Experimentally, the (110) surface of Ni (Fm-3m) has a work function of 5.04 eV (fcc, single crystal, (110) face, photoemission). Calculations on the (110) surface of nickel (3.7 Å thin film) with PBEsol yield a vacuum work function of 4.11 eV.
Calculations on the (010) surface of HfTiCSi in Pmc21, #26 (4.8 Å thin film) with LDA yield a vacuum work function of 4.41 eV.
Calculations on the (110) surface of W6Mo in C2/m, #12 (4.3 Å thin film) with PBEsol yield a vacuum work function of 4.64 eV.
With LDA, we obtain for the (10-10) surface of MgAg in R-3m, #166 (4.3 Å thin film) a vacuum work function of 3.97 eV.
With PBE, we obtain for the (100) surface of Ru2GeSi in P21, #4 (14.3 Å thin film) a vacuum work function of 4.67 eV.
Calculations on a two-dimensional crystal of HfSn2STe3Se2 with PBEsol (remark: doubtful) yield a vacuum work function of 5.20 eV.
When Sn (I41/amd) is measured, the work function is 4.28 eV (photoelectric). Calculations on the (110) surface of white tin (tin) (12.4 Å thin film) with PW91 yield a vacuum work function of 4.39 eV.
With PBE, we obtain for the (010) surface of TiSi in Cmmm (14.6 Å film) a vacuum work function of 3.55 eV.
Calculations on the (110) surface of TiGeSi in F222, #22 (4.2 Å thin film) with r²SCAN yield a vacuum work function of 3.88 eV.
As measured, C (graphene, P63/mmc) has a work function of 4.34 eV (monolayer, film). Calculations on a two-dimensional crystal of carbon in R-3m, #166 (2-layer) with LDA (remark: doubtful) yield a vacuum work function of 4.64 eV.
Calculations on a two-dimensional crystal of Zn2AsBr in R3m, #160 (3-layer) with optB88-vdW (remark: doubtful) yield a vacuum work function of 4.00 eV.
With r²SCAN, we obtain for the (11-20) surface of 1H-CaAlSi in P-6m2 (12.6 Å film) a vacuum work function of 4.26 eV.